Calculated properties

compound  space group  case  method  result  observed
Sc2Ag2TeSe3  Fmm2  on the lattice of Ag2In2TeSe3  DFT-PBEsol  shear modulus (Hill average) 7.50 GPa; Young's modulus (Hill average) 21.36 GPa; Poisson's ratio (Hill average) 0.424; longitudinal speed of sound in a polycrystal 3.424 km/s; transverse speed of sound in a polycrystal 1.242 km/s  -
Al3As2Sb  I-4m2  -  SevenNet-l3i5 (machine-learned potential)  shear modulus (Hill average) 27.06 GPa; Young's modulus (Hill average) 70.60 GPa; elastic constant C11 98.76 GPa; elastic constant C12 34.41 GPa; elastic constant C13 47.00 GPa; elastic constant C33 86.87 GPa  -
Ca2Mg4SbBi3  P3m1  -  PET-OMAD-S (machine-learned potential)  shear modulus (Hill average) 24.55 GPa; Young's modulus (Hill average) 60.42 GPa; elastic constant C11 73.02 GPa; elastic constant C12 25.57 GPa; elastic constant C13 19.90 GPa; elastic constant C33 61.33 GPa  -
Mg3Na2Te4  P-43m  -  PET-OMAD-S (machine-learned potential)  shear modulus (Hill average) 5.97 GPa; Young's modulus (Hill average) 16.67 GPa; elastic constant C11 37.46 GPa; elastic constant C12 21.43 GPa; elastic constant C44 4.89 GPa  -
LaNaTe2  R-3m  -  MACE-MPA-0+D3(BJ) (machine-learned potential)  shear modulus (Hill average) 18.29 GPa; Young's modulus (Hill average) 45.15 GPa; elastic constant C11 60.63 GPa; elastic constant C12 16.91 GPa; elastic constant C13 16.84 GPa; elastic constant C33 38.20 GPa  -
Fe2BaTe3  Cmcm  -  PET-OMat-S (machine-learned potential)  shear modulus (Hill average) 10.14 GPa; Young's modulus (Hill average) 27.00 GPa; Poisson's ratio (Hill average) 0.331; longitudinal speed of sound in a polycrystal 2.612 km/s; transverse speed of sound in a polycrystal 1.312 km/s; elastic Debye temperature 141.5 K  -
wurtzite zinc telluride  P63mc  -  DFT-PBE  shear modulus (Hill average) 22.09 GPa; Young's modulus (Hill average) 56.67 GPa; elastic constant C11 75.24 GPa; elastic constant C12 31.70 GPa; elastic constant C13 22.26 GPa  ZnTe (F-43m): shear modulus = 23.5 GPa; ZnTe (zincblende, F-43m): Young's modulus = 64 GPa (isotropic polycrystal average)
ScIn3O6  R3  -  MACE-MPA-0 (machine-learned potential)  shear modulus (Hill average) 64.80 GPa; Young's modulus (Hill average) 170.8 GPa; elastic constant C11 265.6 GPa; elastic constant C12 134.2 GPa; elastic constant C13 103.5 GPa; elastic constant C33 210.2 GPa  -
cubic cesium lead bromide  Pm-3m  -  PBE+D3(BJ)  shear modulus (Hill average) 9.23 GPa; Young's modulus (Hill average) 24.10 GPa; elastic constant C11 50.08 GPa; elastic constant C12 6.02 GPa; elastic constant C44 4.68 GPa  C44 = 2.45 GPa (at 420 K, by inelastic neutron scattering, on a single crystal); CsPbBr3 (Pnma): Young's modulus = 15.8 GPa
open-framework silicon (Si24)  -  -  PET-OMAD-S (machine-learned potential)  shear modulus (Hill average) 43.35 GPa; Young's modulus (Hill average) 109.7 GPa; energy relative to the diamond structure 90.40 meV/atom; Poisson's ratio (Hill average) 0.265; Vickers hardness (empirical estimate) 6.546 GPa; longitudinal speed of sound in a polycrystal 7.921 km/s  Si (Fd-3m): shear modulus = 68.9 GPa, longitudinal speed of sound = 9 km/s (293 K); Si (cubic, Fd-3m): Knoop hardness = 1150 kgf/mm² (298 K); Si (diamond cubic, Fd-3m): Poisson's ratio = 0.28 (300 K, (100) orientation); Si (phase not stated): Young's modulus = 165 GPa (melt-infiltrated phase in SiC/SiC composite matrix, nanoindentation)
ScBaGeH  P-6m2  -  DFT-PBE  shear modulus (Hill average) 26.59 GPa; Young's modulus (Hill average) 66.75 GPa; Poisson's ratio (Hill average) 0.255; longitudinal speed of sound in a polycrystal 4.191 km/s; transverse speed of sound in a polycrystal 2.403 km/s; elastic Debye temperature 279.1 K  -
Ag (silver)  -  -  GFN1-xTB (tight binding)  shear modulus (Hill average) 23.40 GPa; Young's modulus (Hill average) 65.66 GPa; elastic constant C11 132.6 GPa; elastic constant C12 103.0 GPa; elastic constant C44 31.79 GPa; Poisson's ratio (Hill average) 0.403  shear modulus = 27 GPa (isotropic), Young's modulus = 75 GPa (293 K), C11 = 124 GPa (fcc, 298 K), C12 = 89.7 GPa (single crystal, 293 K, isothermal), C44 = 46.1 GPa (single crystal), Poisson's ratio = 0.369